Task: estimate the WC result for FeSi-type PtAl.
Answer: computed band gap 0.00 eV
When it is measured, the band gap is 0 eV (a metal, no gap).